{"formula": "Ti3Fe6Sn2C", "sg": "P-3m1", "xc": "SevenNet-l3i5 (machine-learned potential)", "heat of formation [eV per atom]": -0.07}
{"formula": "BeSO4", "sg": "F-43m", "experiment": "BeSO4 (I-4): formation enthalpy -286 kcal/mol (298 K)", "xc": "DFT-LDA", "heat of formation [eV per atom]": -2.02}
{"formula": "LiMg14Ti", "sg": "Amm2", "xc": "DFT (PBEsol)", "heat of formation [eV per atom]": 0.05}
{"formula": "Si3TiO8", "sg": "P-43m", "xc": "DFT (PBE)", "remark": "doubtful: it includes the strain energy of another functional's geometry", "heat of formation [eV per atom]": -1.90}
{"formula": "GaInY2N4", "sg": "P4/mmm", "xc": "DFT-LDA", "remark": "doubtful: it includes the strain energy of another functional's geometry", "heat of formation [eV per atom]": -1.03}
{"formula": "ScNbNi2", "sg": "Pm", "xc": "DFT (PBE)", "remark": "doubtful: it includes the strain energy of another functional's geometry", "heat of formation [eV per atom]": -0.28}
{"formula": "Y4AsO4Cl", "sg": "P2/m", "xc": "DFT (PBE)", "heat of formation [eV per atom]": -3.01}
{"formula": "Pd4Ni2Ge3", "sg": "Amm2", "xc": "DFT-LDA", "heat of formation [eV per atom]": -0.39}
{"formula": "Sc2InGaAl2N6", "sg": "P1", "xc": "PET-OMat-S (machine-learned potential)", "heat of formation [eV per atom]": -0.93}
{"formula": "Cu2ScGaO4", "sg": "P-3m1", "xc": "SevenNet-0+D3(BJ) (machine-learned potential)", "heat of formation [eV per atom]": -1.87}
{"formula": "M'-YTaO4", "sg": "P2/c", "experiment": "formation enthalpy -2067 kJ/mol, or -3.571 eV/atom (M' monoclinic, powder, 298 K, oxide melt solution calorimetry with literature oxide enthalpies)", "xc": "MS2", "remark": "doubtful: it includes the strain energy of another functional's geometry", "heat of formation [eV per atom]": -3.43}
{"formula": "MgCd3S2Se2", "sg": "P3m1", "xc": "r2SCAN meta-GGA", "heat of formation [eV per atom]": -0.99}
{"formula": "PdPtGeSi", "sg": "Pm", "xc": "r2SCAN meta-GGA", "remark": "doubtful: it includes the strain energy of another functional's geometry", "heat of formation [eV per atom]": -0.53}
{"formula": "W2MoO9", "sg": "P-3m1", "xc": "r²SCAN+rVV10", "remark": "doubtful: it includes the strain energy of another functional's geometry", "heat of formation [eV per atom]": -2.21}
{"formula": "Na9Ga4", "sg": "Cmcm", "xc": "PET-OMat-S (machine-learned potential)", "heat of formation [eV per atom]": -0.01}
{"formula": "Cu2InGaO4", "sg": "P-3m1", "xc": "SevenNet-l3i5 (machine-learned potential)", "heat of formation [eV per atom]": -1.20}
{"formula": "YGa3Al4N8", "sg": "Pm", "xc": "DFT (PBEsol)", "heat of formation [eV per atom]": -1.10}
{"formula": "SiGe", "sg": "Cm", "xc": "DFT (PBEsol)", "heat of formation [eV per atom]": 0.02}
{"formula": "AgCuCl2", "sg": "R-3m", "xc": "r2SCAN meta-GGA", "remark": "doubtful: it includes the strain energy of another functional's geometry", "heat of formation [eV per atom]": -0.52}
{"formula": "GaBNAs", "sg": "P-6m2", "xc": "r²SCAN+D3(BJ)", "heat of formation [eV per atom]": 0.09}
{"formula": "WReS2Te2", "sg": "Pm", "xc": "r²SCAN+rVV10", "remark": "doubtful: it includes the strain energy of another functional's geometry", "heat of formation [eV per atom]": -0.33}
{"formula": "MoGePt", "sg": "I4mm", "xc": "MACE-MPA-0 (machine-learned potential)", "remark": "doubtful: it relaxed to a cell whose proportions differ from the given one's by over 8%", "heat of formation [eV per atom]": -0.09}
{"formula": "MnNiP", "sg": "Pnma", "xc": "PET-OMat-S (machine-learned potential)", "heat of formation [eV per atom]": -0.58}
{"formula": "ZrSiO4", "sg": "P21", "experiment": "ZrSiO4 (zircon, I41/amd): formation enthalpy -2023.8 kJ/mol, or -3.4959 eV/atom (298 K)", "xc": "DFT (PBEsol)", "heat of formation [eV per atom]": -2.99}